Calculated properties

At the WC level, a (100) slab of SrLaAgSe₃ (P2₁/m) (t_film = 15.3 Å) shows an IP of 4.92 eV.
At the GGA-PBEsol level, the neutral V_{As} defect (site 2 of 2) in ordered GaAs₀.₇₅Sb₀.₂₅ (Pmm2) (supercell of 32 atoms) (remark: doubtful: the moment doesn't fit the electron count, so bands are partly filled on this k-mesh) shows a total spin magnetic moment of the cell of 0.704 μB and a highest spin moment of any atom of 0.055 μB.
According to LDA, the Ag_{Zr} defect in ZrS₃ (P2₁/m) (12.5% Ag doping) (remark: doubtful: the moment doesn't fit the electron count, so bands are partly filled on this k-mesh) has a computed largest energy gap near the Fermi level of 0.397 eV and a computed highest occupied to lowest unoccupied eigenvalue gap of 0.000 eV. In experiments on undoped ZrS3 (P21/m), the band gap is 2.0 eV (roughly, at an unstated temperature).
According to HSE06, the As_{Sb} defect in CdInSbTe (R3m) (1 out of 7) has a computed largest energy gap near the Fermi level of 0.668 eV and a computed highest occupied to lowest unoccupied eigenvalue gap of 0.668 eV.
At the GGA-PBEsol level, the Sb_{Si} defect in Fe₂Si (P3̄m1) (1 out of 12) shows a lattice parameter a of 3.912 Å, a c-axis length of 4.823 Å, a mean dopant–neighbour distance over the 8 closest atoms of 2.475 Å and a lattice volume change on a per-atom basis of 2.488 %.
At the MACE-MPA-0 (machine-learned potential) level, PtAl2In2Ga (P-4m2) shows a bulk modulus of 69 GPa.
At the r2SCAN+SOC level, a (100) slab of Y₄AsTe₃ (I4/mmm) (t_film = 12.0 Å) shows a density of states within about 0.2 eV of the Fermi energy of 0.510 states/eV per atom.
According to r2SCAN+rVV10, the neutral Sr_{Ga} defect in SrCaGa₄O₈ (Imm2) (supercell of 28 atoms) has a total spin magnetic moment of the cell of 1 μB and a highest spin moment of any atom of 0.649 μB.
At the GGA-PBEsol level, the Ir_{Co} defect (site 1 of 7) in Rh₅Co₇ (P3m1) (4.76% Ir doping) shows a density of states within about 0.4 eV of the Fermi energy of 1.255 states/eV per atom, a spin polarization around the Fermi energy of -7.69 %, a total spin magnetic moment of the cell of 37.94 μB and a highest spin moment of any atom of 1.806 μB.
At the GGA-PBEsol level, the S_{Se} defect in MoCu₃Se₄ (P4̄3m) (1 out of 16) shows an energy of substitution of -0.29 eV.
At the LDA level, a (101) slab of Ag₂HgI₄ (I4̄2m) (t_film = 17.0 Å) (remark: doubtful: it includes the strain energy of another functional's geometry) shows a surface energy per unit area of 0.16 J m⁻².
According to PET-OMAD-S (machine-learned potential), La3LuTe2SeS (Pm) has a polycrystalline shear wave velocity of 1.747 km s⁻¹ and a Debye temperature from elastic wave velocities of 192.9 K.
At the GGA-PBEsol level, a (100) slab of ordered PdGe₀.₅Si₀.₅ (P2₁) (t_film = 4.9 Å) shows a mean NN distance of 2.454 Å, a slab thickness d between the centres of the outermost atoms of 3.347 Å and a smallest interatomic separation of 2.392 Å.
According to r²SCAN, GaAsS₃Se (P1) has a lattice parameter a of 5.671 Å, a cell length b of 5.779 Å and a c-axis length of 6.076 Å.
At the r²SCAN level, a neutral Na vacancy in NaIn2GaI4 (P2/m) (32-atom cell) shows a computed largest energy gap near the Fermi level of 1.320 eV and a computed highest occupied to lowest unoccupied eigenvalue gap of 0.000 eV.
According to SOGGA, the neutral Siᵢ defect in Sc₂SiS (Cmcm) (32 atoms per supercell, pure elements as reference) (remark: doubtful: it includes the strain energy of another functional's geometry) has a formation energy of 3.70 eV.
At the r²SCAN level, the neutral Hᵢ defect in BaHfSe₃ (Cmcm) (supercell of 30 atoms) shows a maximum change in position of a host atom of 0.265 Å.
At the GGA-PBEsol level, the Al_{Si} defect in monoclinic Pt₃Si (1 out of 8) shows an energy of substitution of -0.54 eV.
At the GGA-PBEsol level, a (112̄0) slab of V₄InC₂Sb (P6̄m2) (t_film = 6.1 Å) shows a computed Eg of 0.00 eV.
At the GGA-PBEsol level, the neutral Baᵢ defect in BaAgAuS₂ (C2/m) (30 atoms per supercell, pure elements as reference) shows a formation energy of 0.57 eV.
According to r²SCAN, Rb₂LiSb (Cmcm) has a density of 3.139 g cm⁻³, a mean NN distance of 3.195 Å, a lattice parameter a of 11.09 Å, a cell length b of 8.803 Å, a c-axis length of 6.494 Å and a mean interatomic distance between rubidium and its 15 nearest neighbouring atoms of 4.120 Å.
At the r2SCAN+D3(BJ)+SOC level, a (110) slab of SrCaAuAl (Amm2) (t_film = 10.9 Å) shows a work function Φ of 3.10 eV.
At the GGA-PBEsol level, the neutral V_{Cr} defect (site 1 of 2) in Nb₅Cr₄Al (P4/mmm) (supercell of 40 atoms) shows a density of states within about 0.4 eV of the Fermi energy of 0.956 states/eV per atom.
At the r2SCAN+rVV10 level, the Sb_{Se} defect in Ni₃Se₄O₁₀Cl₂ (C2/m) (1 out of 8) (remark: not the ground state; doubtful: it includes the strain energy of another functional's geometry) shows an energy of substitution of -0.26 eV.